In the lab, In2Se3 (hexagonal) shows a formation enthalpy of -343 kJ/mol.
Q: What does r2SCAN+rVV10 give for monoclinic In2Se3 in Cc?
A: The ΔH_f is -0.67 eV/atom.

Task: estimate the r²SCAN result for orthorhombic Al2IrO5 in Cmcm.
Answer: density 6.40 g/cm^3, energy above the convex hull of competing phases 203 meV/atom and cohesive energy E_c 5.78 eV/atom

Task: estimate the r2SCAN+U result for orthorhombic ZrTiVO6 in Pca2_1.
Answer: density 5.06 g/cm^3

Task: estimate the r2SCAN+rVV10 result for the (102) face of tetragonal AgHg2GaTe4 in I-42m.
Answer: surface energy σ 0.34 J/m^2

Experimentally, ZrPt3 (P63/mmc) has a formation enthalpy of -552 kJ/mol (298 K).
Q: What does r²SCAN give for hexagonal ZrPt3?
A: The ΔH_f is -1.12 eV/atom.

Task: estimate the r²SCAN result for orthorhombic B5C2 in Pnma.
Answer: B_0 255 GPa

Q: What does r²SCAN give for monoclinic Mo4RhB4 in C2/m?
A: The density is 9.10 g/cm^3, the energy above the convex hull of competing phases is 21 meV/atom, the cohesive energy E_c is 6.33 eV/atom and the density of states at the Fermi level is 0.46 per eV per atom.

Q: What does r2SCAN+U give for triclinic Gd2V2O7 in P-1?
A: The mean atomic volume is 13.0 Å³/atom.

Task: estimate the DD-r2SCANH with spin-orbit coupling result for monoclinic ordered AgTe0.5S1.5 in Cc.
Answer: bandgap difference (lowest direct − fundamental, DD-r2SCANH) 0.00 eV

In the lab, Bi2Sb (R-3m) shows a density of 8.886 g/cm³ (287.15 K, specific gravity of Bi-Sb alloy).
Task: estimate the r2SCAN+rVV10 result for rhombohedral Bi2Sb in R-3m.
Answer: density 8.57 g/cm^3, energy above the convex hull of competing phases 37 meV/atom, cohesive energy E_c 2.60 eV/atom and density of states at the Fermi level 0.13 per eV per atom

Measurements on Fe2O3 (haematite, R-3c) find a density of 5.2 g/cm³.
Task: estimate the r2SCAN+U result for orthorhombic Fe2O3 in Imma.
Answer: density 4.82 g/cm^3 and energy above the convex hull of competing phases 38 meV/atom

As measured, NbPO5 (P4/n) has a volume of 11.97 Å³/atom (diffraction).
Q: What does r²SCAN give for monoclinic NbPO5 in C2/c?
A: The mean atomic volume is 11.8 Å³/atom.

Q: What does r2SCAN+rVV10 give for triclinic Au2WSiTe5 in P-1?
A: The ΔH_f is -0.01 eV/atom.

Q: What does r2SCAN+rVV10 give for monoclinic AgSbTe3 in C2?
A: The mean atomic volume is 30.3 Å³/atom.

Q: What does r²SCAN give for Cu6Sn in P312?
A: The density is 8.69 g/cm^3, the energy above the convex hull of competing phases is 30 meV/atom, the cohesive energy E_c is 3.77 eV/atom and the density of states at the Fermi level is 0.29 per eV per atom.

Task: estimate the r²SCAN result for rhombohedral MnBe3AlB in R3m.
Answer: density 3.87 g/cm^3, cohesive energy E_c 4.20 eV/atom and density of states at the Fermi level 0.208 per eV per atom

Task: estimate the r²SCAN result for rhombohedral Nb4Mn2FeBe6 in R-3m.
Answer: maximum local magnetic moment 3.21 Bohr magnetons, magnetic polarization J 0.00 T, abs(P(E_F)) 0.00 % and FM stabilisation energy against the most favourable competing order -111.6 meV per magnetic atom

Q: What does r²SCAN give for Rb2K2TiSiF12 in R-3m?
A: The ΔH_f is -3.46 eV/atom.

Q: What does r²SCAN give for Fe12Pd4N3 in Im-3m?
A: The magnetic moment per atom is 1.85 μ_B/atom.

Task: estimate the r²SCAN result for orthorhombic LiTa3N4 in Pmma.
Answer: density 12.52 g/cm^3, energy above the convex hull of competing phases 14 meV/atom, cohesive energy E_c 6.94 eV/atom and density of states at the Fermi level 0.06 per eV per atom

Q: What does r2SCAN+rVV10 give for monoclinic Fe2Ni2PdAs4 in Cm?
A: The mean atomic volume is 15.0 Å³/atom.

Q: What does r²SCAN give for orthorhombic KAu3GeS4 in P2_12_12_1?
A: The mean atomic volume is 25.9 Å³/atom.

Task: estimate the r²SCAN result for orthorhombic HfV2Co in Pmn2_1.
Answer: calculated bandgap 0.00 eV

Q: What does r2SCAN+U give for YCu3Ru4O12 in Im-3 (remark: the magnetic order is undecided)?
A: The magnetic moment per atom is 0.40 μ_B/atom.

Task: estimate the r2SCAN+U result for triclinic Al2Ti3O5 in P-1.
Answer: ΔH_f -2.66 eV/atom

Task: estimate the r2SCAN+rVV10 result for monoclinic Bi2B9S9 in P2/m.
Answer: magnetic moment per atom 0.00 μ_B/atom

Q: What does PET-OMat, harmonic, on a structure that the potential relaxed and DFT didn't give for trigonal Sr3AuPO2 in P3m1?
A: The lowest zone-center optical phonon frequency (MLIP, imaginary shown as negative) is 8 cm-1, the ML-potential frequency of the top Gamma-point phonon excluding the LO shift is 415 cm-1, the phonon ω_min over cell-doubling q (ML potential, < 0 if imaginary) is 4 cm-1, the MLIP minimum phonon frequency ω_min (negative if imaginary, otherwise 0) is 0 cm-1, the phonon ω_max (MLIP) is 415 cm-1 and the average phonon frequency from a machine-learning interatomic potential is 180 cm-1.

Q: What does r²SCAN give for SrFeAsO in P21/m?
A: The maximum local magnetic moment is 2.79 Bohr magnetons, the magnetic polarization J is 0.00 T, the abs(P(E_F)) is 0.00 % and the FM stabilisation energy against the most favourable competing order is -15 meV per magnetic atom.

Q: What does GGA-PBEsol give for VMn2 in I4/mmm?
A: The elastic shear modulus is 122 GPa and the E is 320 GPa.

Task: estimate the r2SCAN+U result for rhombohedral LiLa2MnO6 in R-3.
Answer: magnetic moment per atom 0.20 μ_B/atom

Task: estimate the r2SCAN, at 300 K with vibrations result for orthorhombic Th2ZrNbSb2 in Immm.
Answer: r2SCAN volume at 300 K including vibrational effects 26.45 Å³/atom

Task: estimate the r2SCAN+U result for orthorhombic NiTiSiO5 in Pnma.
Answer: ΔH_f -2.73 eV/atom